Ge5S3Se2 (R-3m) was studied in PET-MAD-S 1.6 (machine-learned potential), where its ΔEf equals -0.15 eV/atom.
orthorhombic Bi2PdBa (Cmcm, no. 63) was studied in HSE06, where its B0 equals 52 GPa.
Within PBEsol, tetragonal LuSeF (P4/nmm, no. 129) (remark: without LO-TO splitting) is found to have a top zone-centre optical mode of 313 cm^-1.
tetragonal GaZrSc2C (P4/mmm, no. 123) (cell parameters taken from Sc2TiGaC) was studied in BEEF-vdW, where its D(E) averaged from about 0.2 eV below to about 0.2 eV above EF equals 0.387 states/eV per atom.
Within r²SCAN, trigonal NbTa4MoC6 (P3m1, no. 156) is found to have a D(E) averaged from about 0.4 eV below to about 0.4 eV above EF of 0.370 states/eV per atom.
Within PBEsol, trigonal MgBaAsH (P3m1, no. 156) is found to have a ΘD (elastic) of 294.9 K.
Within optB88-vdW, monoclinic GeTeH2 (Cm, no. 8) is found to have a theoretical electronic band gap of 1.73 eV.
Within LDA, monoclinic ordered MoS1.5Se0.5 (Pm, no. 6) (remark: doubtful: it includes the strain energy of another functional's geometry) is found to have a ΔEf of -0.82 eV/atom.
hexagonal AlKSi (P-6m2, no. 187) was studied in HSE06 (remark: doubtful: it includes the strain energy of another functional's geometry), where its ΔEf equals -0.05 eV/atom.
cubic CoIrMnGe (F-43m, no. 216) (at 6 GPa) was studied in HSE06 (remark: without LO-TO splitting), where its top zone-centre optical mode equals 274 cm^-1.
BaPd2Sn (R-3m) was studied in HSE06 (remark: without LO-TO splitting), where its top zone-centre optical mode equals 180 cm^-1.
hexagonal Cu2Ni3La (P6/mmm, no. 191) (-2.4% (0001) biaxial strain) was studied in r²SCAN, where its V/N equals 14.0 A^3/atom.
Within MACE-MPA-0 (machine-learned potential), akimotoite (MgSiO3) (R-3, no. 148) (shear strain of +4.5% between the [11-20] and [0001] directions) (remark: without LO-TO splitting) is found to have a top zone-centre optical mode of 774 cm^-1. Measurements on unstrained MgSiO3 (R-3) find a highest zone-centre phonon of 802 cm⁻¹ (powder, 293 K, Raman spectroscopy).
AsTeF (P63mc) was studied in SOGGA, where its theoretical electronic band gap equals 1.09 eV.
orthorhombic Ni2Sc2Ge (Immm, no. 71) was studied in vdW-DF2, where its ΔEf equals -0.59 eV/atom.
Within DD-r2SCANH, KNbO3 (P4mm) (+2% uniaxial strain along [001], other dimensions held) is found to have a theoretical electronic band gap of 3.60 eV.
monoclinic AlCuSeTe (Cc, no. 9) was studied in HSE06, where its mean Cu–neighbor distance (4 nearest neighbors) equals 2.530 angstrom.
tetragonal ordered Mg0.5Hg0.5C2N2S2 (I-4, no. 82) was studied in r²SCAN, where its theoretical lowest direct bandgap equals 3.074 eV.
tetragonal InKTe2 (I-4m2, no. 119) was studied in PET-OMat-S (machine-learned potential), where its direction-averaged lattice contribution to the thermal conductivity at room temperature equals 0.917 W/m-K, its lattice thermal conductivity perpendicular to the c axis at room temperature equals 1.135 W/m-K, its lattice thermal conductivity in the c direction at room temperature equals 0.479 W/m-K and its mean phonon thermal conductivity κph at room temperature, excluding phonon-isotope scattering equals 0.921 W/m-K.
Within PBEsol, monoclinic PbMnSr2Te4 (P2/m, no. 10) is found to have an arithmetic mean of the Voigt and Reuss shear moduli of 22.25 GPa, a Young's modulus E in the Hill approximation of 56.79 GPa, a max. atomic spin moment ms of 4.503 μ_B, a ν (Hill average) of 0.276, a longitudinal sound speed in the polycrystalline material of 3.436 km s⁻¹ and a shear sound speed (polycrystalline) of 1.911 km s⁻¹.
tetragonal ordered YAl0.5Ga0.5O2S (I4mm, no. 107) was studied in rev-vdW-DF2, where its hole conductivity effective mass (directional harmonic mean) equals 0.771 mₑ and its ΔH_mix relative to YAlO2S (P4mm) and YGaO2S (P4mm) equals 2.181 meV atom⁻¹.
tetragonal Ga2CoV (P4/mmm, no. 123) was studied in PET-OMat-S (machine-learned potential), where its B0 equals 152 GPa.
Within PBEsol, rhombohedral ordered SnS0.4Se0.6 (R-3m, no. 166) is found to have a lowest optical phonon frequency at Γ (imaginary shown as negative) of 29.85 cm^-1.
Within HSE06, tetragonal ZnRhHf4 (P4/mmm, no. 123) (+2% (001) biaxial strain) is found to have a lowest optical phonon frequency at Γ (imaginary shown as negative) of 57.56 cm^-1.
Within PBEsol, tetragonal ordered ZrCuSiAs0.5P0.5 (P4mm, no. 99) is found to have a C33 of 206.7 GPa, a C44 of 95.01 GPa, a ν (Hill average) of 0.240, a longitudinal sound speed in the polycrystalline material of 6.465 km s⁻¹, a shear sound speed (polycrystalline) of 3.782 km s⁻¹ and a ΘD (elastic) of 503.4 K.
Within PBEsol+DMFT, trigonal Ti6O (P-31m, no. 162) (uniaxial strain ε = -2% along [11-20]) is found to have a theoretical electronic band gap of 0.00 eV.
Within HSE06, tetragonal GaNiSc2 (P4/mmm, no. 123) is found to have a C13 of 80.12 GPa, a C33 of 117.9 GPa, a C44 of 59.87 GPa, a ν (Hill average) of 0.292, a longitudinal sound speed in the polycrystalline material of 5.507 km s⁻¹ and a shear sound speed (polycrystalline) of 2.983 km s⁻¹.
Within PBEsol, tetragonal Zr2HfSiO8 (P-42m, no. 111) (cell parameters taken from HfZr2TiO8) is found to have a theoretical electronic band gap of 3.69 eV.
Within r2SCAN+rVV10, tetragonal PdRu2Si2 (P4/mbm, no. 127) is found to have a V/N of 13.2 A^3/atom.
orthorhombic ordered Hf0.5Zr0.5Ni2B2 (Cmmm, no. 65) (shear strain of +3.6% between the [001] and [010] directions) was studied in PET-MAD-S 1.6 (machine-learned potential), where its E_strained − E_unstrained equals 6.338 meV atom⁻¹ and its shear stress σs equals 5.604 GPa.
tetragonal Pd2PtMg (P4/mmm, no. 123) (-2% (001) biaxial strain) was studied in HSE06, where its lowest optical phonon frequency at Γ (imaginary shown as negative) equals 126.5 cm^-1.
Within r²SCAN, tetragonal ordered Hf0.5Ti0.5O2 (I41/amd, no. 141) (remark: without LO-TO splitting) is found to have a top zone-centre optical mode of 930 cm^-1.